DFT results

As measured, MgSiO3 (R-3) has a C44 of 106 GPa (ilmenite structure, 298 K), a Poisson's ratio of 0.24 (akimotoite), a longitudinal speed of sound of 10.01 km/s (Brillouin scattering), a transverse speed of sound of 5.89 km/s (ilmenite, 298 K, isotropic average from elastic moduli) and a Debye temperature of 943 K (from elastic constants, from the density and sound velocities measured by Weidner and Ito). Within rigid-ion Morse (force field), akimotoite (MgSiO3) [R-3] is found to have an elastic modulus C44 of 64.17 GPa, a Poisson's ratio (Hill) of 0.322, a polycrystalline longitudinal sound velocity of 9.001 km s⁻¹, a polycrystalline transverse sound velocity of 4.616 km s⁻¹ and a Debye temperature (elastic) of 733.1 K.
ordered Mg0.5Zn0.5Se [P63mc] was studied in PET-OMat-S (machine-learned potential), where its elastic modulus C44 equals 17.25 GPa.
ordered In0.5Ga0.5Sb0.25P0.75 [R3m] was studied in SevenNet-l3i5 (machine-learned potential) (remark: doubtful: the cell is unstable against strain in DFT), where its elastic modulus C44 equals 26.99 GPa, its Poisson's ratio (Hill) equals 0.266, its hardness (Vickers, empirical estimate) equals 4.702 GPa, its polycrystalline longitudinal sound velocity equals 4.554 km s⁻¹, its polycrystalline transverse sound velocity equals 2.572 km s⁻¹ and its Debye temperature (elastic) equals 288.4 K.
ordered AlP0.75As0.25 [R3m] was studied in PET-OMat-S+D3(BJ) (machine-learned potential), where its elastic modulus C44 equals 39.34 GPa, its Poisson's ratio (Hill) equals 0.274 and its hardness (Vickers, empirical estimate) equals 6.760 GPa.
Within PET-OMat-S+D3(BJ) (machine-learned potential), SrCdGeTe4 [P-42m] is found to have an elastic modulus C44 of 14.47 GPa.
ordered In0.25Ga0.75Te0.125Se0.875 [P3m1] was studied in MACE-MPA-0+D3(BJ) (machine-learned potential), where its elastic modulus C44 equals 11.68 GPa.
CdZn5Se6 [P3m1] was studied in DFT (LDA), where its elastic modulus C44 equals 22.07 GPa.
Co3Cu3Cd2N2 [P-4m2] was studied in MACE-MPA-0 (machine-learned potential), where its elastic modulus C44 equals 48.81 GPa.
Fe2PtPd [P4/mmm] was studied in EAM (force field), where its elastic modulus C44 equals 88.93 GPa.
Within MACE-MPA-0 (machine-learned potential), ordered In0.5Ga0.5ScO3 [R3] is found to have an elastic modulus C44 of 70.76 GPa, a maximum phonon frequency at Γ (simulation cell) of 617.2 cm^-1, a mixing energy relative to InGa3O6 and InSc3O6 in the R3 structure of 20.84 meV atom⁻¹, a Poisson's ratio (Hill) of 0.309, a polycrystalline longitudinal sound velocity of 7.109 km s⁻¹ and a polycrystalline transverse sound velocity of 3.734 km s⁻¹.
Within DFT-PBEsol, Pd2LiBi [P4/mmm] is found to have an elastic modulus C44 of 30.85 GPa.
Fe3PtPd2 [P4/mmm] was studied in PET-OMat-S (machine-learned potential), where its elastic modulus C44 equals 101.1 GPa, its Poisson's ratio (Hill) equals 0.280, its polycrystalline longitudinal sound velocity equals 4.763 km s⁻¹, its polycrystalline transverse sound velocity equals 2.634 km s⁻¹ and its Debye temperature (elastic) equals 363.8 K.
CoNiCu [P3m1] was studied in SevenNet-0 (machine-learned potential), where its elastic modulus C44 equals 35.43 GPa.
Bi3Te2Se [P3m1] was studied in MACE-MPA-0+D3(BJ) (machine-learned potential), where its elastic modulus C44 equals 26.45 GPa and its Poisson's ratio (Hill) equals 0.313.
Within SevenNet-0 (machine-learned potential), ilmenite-type ZnSiO3 [R-3] is found to have an elastic modulus C44 of 18.18 GPa and a Poisson's ratio (Hill) of 0.367.
In experiments on Al2O3 (R-3c), the C44 is 147 GPa (corundum, single crystal, adiabatic), the Poisson's ratio is 0.26 (FP alumina fiber), the longitudinal speed of sound is 10.85 km/s (α-corundum structure, polycrystal, bulk density 3.972 g/cm3), the transverse speed of sound is 6.402 km/s (α-Al2O3, 298 K, adiabatic, Hill average of single-crystal constants, resonance) and the Debye temperature is 1035 K (calorimetric, low-temperature heat capacity). Within PBEsol+D3(BJ), alpha-aluminum(III) oxide [R-3c] is found to have an elastic modulus C44 of 153.5 GPa, a Poisson's ratio (Hill) of 0.232, a polycrystalline longitudinal sound velocity of 10.68 km s⁻¹, a polycrystalline transverse sound velocity of 6.310 km s⁻¹ and a Debye temperature (elastic) of 1020 K.
Within SevenNet-0 (machine-learned potential), ScTaMnCo [P4mm] is found to have an elastic modulus C44 of 19.27 GPa, a Poisson's ratio (Hill) of 0.425, a polycrystalline longitudinal sound velocity of 4.748 km s⁻¹, a polycrystalline transverse sound velocity of 1.718 km s⁻¹ and a Debye temperature (elastic) of 238.8 K.
Within SevenNet-l3i5+D3(BJ) (machine-learned potential), Cd2MnS3 [P3m1] (remark: not the ground state) is found to have an elastic modulus C44 of 10.48 GPa and a Poisson's ratio (Hill) of 0.414.
Within PET-OMAD-S (machine-learned potential), YCuAsP [P4/nmm] is found to have an elastic modulus C44 of 50.12 GPa, a Poisson's ratio (Hill) of 0.262, a polycrystalline longitudinal sound velocity of 5.399 km s⁻¹, a polycrystalline transverse sound velocity of 3.066 km s⁻¹ and a Debye temperature (elastic) of 393.3 K.
Within SevenNet-l3i5 (machine-learned potential), TaNb6N7 [P-6m2] is found to have an elastic modulus C44 of 172.4 GPa and a Poisson's ratio (Hill) of 0.270.
Cu2CdTiS4 [I-42m] was studied in PET-OMat-S (machine-learned potential), where its elastic modulus C44 equals 23.46 GPa.
Within SevenNet-l3i5 (machine-learned potential), B4P3N [P63mc] is found to have an elastic modulus C44 of 111.1 GPa, a maximum phonon frequency at Γ (simulation cell) of 959.4 cm^-1, a mixing energy relative to BN and BP in the P63mc structure of 335.7 meV atom⁻¹, a Poisson's ratio (Hill) of 0.214, a hardness (Vickers, empirical estimate) of 18.66 GPa and a polycrystalline longitudinal sound velocity of 10.58 km s⁻¹.
Within PET-MAD-S 1.6 (machine-learned potential), MoGeSi [I4mm] is found to have an elastic modulus C44 of 174.9 GPa.
Within DFT-PBEsol, Mg6TeSeO12 [R-3] is found to have an elastic modulus C44 of 79.56 GPa, a maximum phonon frequency at Γ (simulation cell) of 778.1 cm^-1, a mixing energy relative to Mg3TeO6 and Mg3SeO6 in the R-3 structure of 8.923 meV atom⁻¹, a Poisson's ratio (Hill) of 0.266, a polycrystalline longitudinal sound velocity of 7.458 km s⁻¹ and a polycrystalline transverse sound velocity of 4.213 km s⁻¹.
Within DFT-r2SCAN, chalcopyrite BeSiAs2 [I-42d] is found to have an elastic modulus C44 of 77.35 GPa, a Poisson's ratio (Hill) of 0.200, a polycrystalline longitudinal sound velocity of 6.440 km s⁻¹, a polycrystalline transverse sound velocity of 3.944 km s⁻¹ and a Debye temperature (elastic) of 485.6 K.
Y3Ag2 [P4/mbm] was studied in MACE-MPA-0 (machine-learned potential), where its elastic modulus C44 equals 20.75 GPa.
BiSi2NbO8 [I-4m2] was studied in SevenNet-0 (machine-learned potential), where its elastic modulus C44 equals 36.12 GPa, its Poisson's ratio (Hill) equals 0.367, its polycrystalline longitudinal sound velocity equals 6.733 km s⁻¹, its polycrystalline transverse sound velocity equals 3.090 km s⁻¹ and its Debye temperature (elastic) equals 453.4 K.
Within PET-OMAD-S (machine-learned potential), SnGe2SeTe2 [P3m1] is found to have an elastic modulus C44 of 35.75 GPa, a Poisson's ratio (Hill) of 0.235, a polycrystalline longitudinal sound velocity of 3.416 km s⁻¹, a polycrystalline transverse sound velocity of 2.011 km s⁻¹ and a Debye temperature (elastic) of 223.2 K.
Ru7Rh3 [P3m1] was studied in MACE-MPA-0 (machine-learned potential), where its elastic modulus C44 equals 152.5 GPa.
Within MACE-MPA-0+D3(BJ) (machine-learned potential), ordered In0.25Ga0.75Se0.5S0.5 [P3m1] is found to have an elastic modulus C44 of 14.42 GPa.
ordered Mg2Ge0.5Si0.5O4 [P3m1] was studied in MACE-MPA-0 (machine-learned potential), where its elastic modulus C44 equals 65.26 GPa and its Poisson's ratio (Hill) equals 0.273.
alpha-lithium metagallate was studied in MACE-MPA-0 (machine-learned potential), where its elastic modulus C44 equals 56.85 GPa.